Computed values

* ZrCd2Sb [No. 119], in the ZrZn2Sb lattice: HSE06 hybrid DFT density of states N(E) averaged over approximately E_F ± 0.2 eV 0.289 states/eV per atom, Fermi-surface average of v_F 6.176 10⁵ m/s
* Mg3SnSe4 [No. 121]: HSE06 hybrid DFT computed minimum direct band gap 2.377 eV
* TaNi3 [P63/mmc]: r2SCAN meta-GGA density of states N(E) averaged over approximately E_F ± 0.2 eV 0.487 states/eV per atom, polycrystalline shear modulus in the Voigt-Reuss-Hill approximation 104.2 GPa, polycrystalline Young's modulus (Hill) 273.6 GPa, elastic stiffness c11 423.6 GPa, elastic stiffness c12 170.6 GPa, elastic stiffness c13 147.3 GPa
* La7YO12 [No. 6], external pressure of 3 GPa: r2SCAN meta-GGA average volume per atom 15.1 A^3/atom
* alpha-strontium metasilicate, uniaxial strain ε = -1.2% along [010]: PET-OMat-S (machine-learned potential) strain energy 0.533 meV atom⁻¹, σ (uniaxial, tension positive) -0.927 GPa
* Y3Pd2Zn4 [C2/m]: PET-OMAD-S (machine-learned potential) E_f -0.60 eV per atom
* C5H10N2O6 [P21], at 2 GPa: CHGNet 0.3.0+D3(BJ) (machine-learned potential) (remark: doubtful: it relaxed to a cell whose proportions differ from the given one's by over 8%) average volume per atom 7.8 A^3/atom; vs experimental value: C5H10N2O6 (P21) at ambient pressure: volume = 9.01 Å³/atom (80 K, diffraction)
* AsS2 [No. 12]: MGGAC directional harmonic mean hole mass ⟨1/m_h*⟩⁻¹ 0.449 m_0
* Na2TaNbO6 [No. 146]: RS-DDH computed energy band gap 4.72 eV
* Po3As2 [R-3m]: DFT-LDA average volume per atom 29.1 A^3/atom
* CoPd5 [Amm2]: GGA-PBEsol computed energy band gap 0.00 eV
* MnFeCo6 [No. 47]: PET-OMat-S (machine-learned potential) ΔE relative to the Cmmm configuration 0.036 meV atom⁻¹
* NpCuPO [No. 129]: PBEsol+SOC density of states N(E) averaged over approximately E_F ± 0.2 eV 1.274 states/eV per atom, largest on-site spin moment 2.784 μB, maximum absolute local orbital moment 2.316 μB
* Ti3V3MoMn [No. 148]: HSE06 hybrid DFT average volume per atom 14.4 A^3/atom
* SnGeO4 [No. 65], -1.2% (100) biaxial strain: r2SCAN meta-GGA electron band mass 0.23 m_0
* Cs2TaSBr5 [No. 107]: GW (G0W0@r2SCAN) computed minimum direct band gap 4.162 eV